Formula & Space group & System & Functional & Volume [Å³ per atom] & experiment \\
\hline
rhombohedral chromium tungsten fluoride (CrWF$_{6}$) & R3, #146 & - & r²SCAN+U & 14.1 & - \\
monoclinic rubidium copper chromium fluoride (RbCuCrF$_{6}$) & C2, #5 & - & r²SCAN+rVV10 & 14.1 & - \\
cubic AlLiK$_{2}$F$_{6}$ & - & - & PBE & 12.7 & volume 12.06 Å³/atom (diffraction) \\
CsMn4O8 & C2/m & - & r²SCAN+U & 16.2 & - \\
Tl3AsI6 & Fm-3m & - & r²SCAN+rVV10 & 42.4 & - \\
orthorhombic gadolinium bismuth iron oxide (GdBiFe$_{2}$O$_{6}$) & Pmc2$_{1}$, #26 & - & r²SCAN+U & 11.8 & - \\
trigonal Ni-Rh-Al compound Ni$_{2}$RhAl$_{3}$ & P$\bar{3}$m1, #164 & - & r²SCAN & 12.3 & - \\
monoclinic PdK$_{2}$ICl$_{4}$ & P2$_{1}$/c, #14 & - & HSEsol & 29.6 & - \\
BaBe2(PO4)2 & P-3 & - & r²SCAN & 12.7 & - \\
CsK2Lu3O6 & P63/mmc & - & HSE06 & 16.1 & - \\
orthorhombic cadmium indium chromium sulfide (CdInCrS$_{4}$) & Imma, #74 & - & r²SCAN & 21.3 & - \\
tetragonal lithium erbium telluride (LiErTe$_{2}$) & I4$_{1}$/amd, #141 & - & r²SCAN+rVV10 & 28.1 & - \\
CsCd2Se3 & C2/m & no spin & r²SCAN+rVV10 & 34.1 & - \\
orthorhombic LiSiP & Cmcm, #63 & - & LAK & 18.1 & - \\
hexagonal titanium niobium silicide (TiNbSi) & P$\bar{6}$2m, #189 & - & r²SCAN & 15.8 & - \\
tetragonal rubidium bismuth chloride (Rb$_{2}$BiCl$_{4}$) & I4/mcm, #140 & - & r²SCAN & 34.5 & - \\
NaFeS2 & Cm & - & r²SCAN & 22.3 & NaFeS2 (I222): volume 22.84 Å³/atom (diffraction) \\
orthorhombic lithium copper silicide (LiCu$_{5}$Si$_{2}$) & Amm2, #38 & - & r²SCAN & 11.7 & - \\
NiWF6 & R-3 & - & r²SCAN+U & 12.8 & - \\
monoclinic calcium titanium oxide (CaTiO$_{3}$) & P2$_{1}$/c, #14 & - & r²SCAN & 12.8 & CaTiO3 (Pnma): volume 11.17 Å³/atom (diffraction) \\
Cu2FeVO4 & P21/m & - & r²SCAN+U & 11.4 & - \\
cubic rubidium copper indium chloride (Rb$_{2}$CuInCl$_{6}$) & Fm$\bar{3}$m, #225 & - & r²SCAN & 25.8 & - \\
orthorhombic holmium platinum silicide (Ho$_{3}$Pt$_{4}$Si$_{4}$) & Immm, #71 & - & PBE & 17.7 & - \\
orthorhombic Sr$_{2}$GeN$_{2}$ & Cmce, #64 & - & r²SCAN & 18.8 & Sr2GeN2 (P42/mbc): volume 18.74 Å³/atom (diffraction) \\